First-principles data

With DFT (PBE), we obtain for hexagonal GdCuSn [P6₃mc] (under uniaxial strain of +1% in the [11̄00] direction) an average volume per atom of 22 Å³/atom.
With r2SCAN meta-GGA, we obtain for Sn2S3Se [Imm2] (+2.4% uniaxial strain along [100]) an average volume per atom of 25 Å³/atom.
Calculations on marcasite-type iron diselenide [Pnnm] with DFT-LDA (remark: doubtful) yield an average volume per atom of 16 Å³/atom. In the lab, FeSe2 (Pnnm) shows a volume of 16.58 Å³/atom (diffraction).
With DFT-LDA, we obtain for hexagonal LaCu₂ [P6/mmm] an average volume per atom of 19 Å³/atom. As measured, LaCu2 (P6/mmm) has a volume of 20.76 Å³/atom (diffraction).
Calculations on Cd4SeTe3 [P-4m2] with DFT (PBE) yield an average volume per atom of 35 Å³/atom.
Calculations on rhombohedral BaZnF₄ (barium zinc fluoride) [R3̄m] with PET-MAD-S 1.6 (machine-learned potential) yield an average volume per atom of 15 Å³/atom. Experimentally, BaZnF4 (Cmc21) has a volume of 14.79 Å³/atom (10 K, diffraction).
Calculations on Au4NiIn2Sn [Pmm2] with DFT (PBEsol) yield an average volume per atom of 19 Å³/atom.
With SevenNet-l3i5+D3(BJ) (machine-learned potential), we obtain for monoclinic Ta₃NbO₁₀ [Pm] an average volume per atom of 14 Å³/atom.
Calculations on orthorhombic W₂MoSi₆ [C222] (biaxially strained by +1.5% in the (100) plane) with PET-OMAD-S (machine-learned potential) yield an average volume per atom of 14 Å³/atom.
With DFT (PBE), we obtain for TiSi2C3 [I-4m2] (-2% biaxial strain in the (001) plane) an average volume per atom of 11 Å³/atom.
With DFT (PBE), we obtain for orthorhombic HfSiO₄ (hafnium silicate) [Ima2] (under uniaxial strain of -0.5% in the [100] direction) an average volume per atom of 25 Å³/atom. In the lab, unstrained HfSiO4 (I41/amd) shows a volume of 10.73 Å³/atom (diffraction).
With DFT (PBE), we obtain for alpha-cesium lead iodide an average volume per atom of 53 Å³/atom. Experimentally, CsPbI3 (Pnma) has a volume of 44.51 Å³/atom (295 K, diffraction).
With r2SCAN meta-GGA, we obtain for GaInO3 [R-3c] an average volume per atom of 11 Å³/atom. Measurements on GaInO3 (P63/mmc) find a volume of 11.42 Å³/atom (diffraction).
Calculations on orthorhombic PbSnSbCl [Amm2] with DFT-LDA yield an average volume per atom of 29 Å³/atom.
With rev-vdW-DF2, we obtain for β-H₂NiO₂ (initial structure: C2/m) an average volume per atom of 8 Å³/atom. In experiments on it, the volume is 7.80 Å³/atom (293 K, diffraction).
Calculations on LuScInN3 [Imm2] with DFT (PBE) yield an average volume per atom of 13 Å³/atom.
With DFT (PBEsol), we obtain for hexagonal Li₃N (lithium nitride) [P6/mmm] (biaxially strained by +1.5% in the (101̄0) plane) an average volume per atom of 11 Å³/atom. In the lab, unstrained Li3N (P6/mmm) shows a volume of 11.36 Å³/atom (diffraction).
With DFT (PBE), we obtain for monoclinic CoIr₂NiSi₄ [Pm] an average volume per atom of 13 Å³/atom.
Calculations on trigonal InGaN₂ [P3m1] (biaxially strained by +1% in the (101̄0) plane) with optB88-vdW yield an average volume per atom of 14 Å³/atom.
With RPBE, we obtain for Ge [P43212] an average volume per atom of 22 Å³/atom. Experimentally, Ge (P43212) has a volume of 20.45 Å³/atom (diffraction).
Calculations on tetragonal CuSn₃O₄ [P4mm] (biaxially strained by -1% in the (001) plane) with rev-vdW-DF2 yield an average volume per atom of 17 Å³/atom.
Calculations on rhombohedral CdZnO₂ [R3m] with DFT (PBEsol) yield an average volume per atom of 14 Å³/atom.
With revPBE, we obtain for monoclinic Au₃Al₂GaSe₆ [Cm] an average volume per atom of 28 Å³/atom.
With EAM (force field), we obtain for orthorhombic NiCu [Cmmm] (at 6 gigapascals) an average volume per atom of 11 Å³/atom.
Calculations on orthorhombic SnGe₇ [Amm2] (under uniaxial strain of -2% in the [100] direction) with DFT (PBEsol) yield an average volume per atom of 24 Å³/atom.
Calculations on orthorhombic Cd₅S₃SeTe [Imm2] with PET-OMat-S+D3(BJ) (machine-learned potential) yield an average volume per atom of 28 Å³/atom.
With DFT (PBEsol), we obtain for orthorhombic SiC (silicon carbide) [Amm2] (biaxially strained by +1% in the (001) plane) an average volume per atom of 11 Å³/atom. When unstrained SiC (R3m) is measured, the volume is 10.33 Å³/atom (diffraction).
Calculations on monoclinic MnSb2S4 [C2/m] (+1.5% biaxial strain in the (001) plane) with rev-vdW-DF2 yield an average volume per atom of 23 Å³/atom. Experiment gives unstrained MnSb2S4 (Pnma) a volume of 22.45 Å³/atom (diffraction).
Calculations on rhombohedral GaVGe₂ [R3m] (at 3 gigapascals) with PBE+D3(BJ) yield an average volume per atom of 16 Å³/atom.
Calculations on B2 CoGa [Pm3̄m] (under uniaxial strain of +0.8% in the [111] direction) with PET-MAD-S 1.6 (machine-learned potential) yield an average volume per atom of 11 Å³/atom. Experimentally, unstrained CoGa (Pm-3m) has a volume of 11.92 Å³/atom (diffraction).
With PET-OMAD-S+D3(BJ) (machine-learned potential), we obtain for orthorhombic BiSeI (bismuth selenoiodide) [Pnma] (under uniaxial strain of +0.8% in the [010] direction) an average volume per atom of 29 Å³/atom. In experiments on unstrained BiSeI (Pnma), the volume is 32.34 Å³/atom (293 K, diffraction).
With DFT (PBE), we obtain for trigonal InGa₄AlP₆ [P3m1] an average volume per atom of 22 Å³/atom.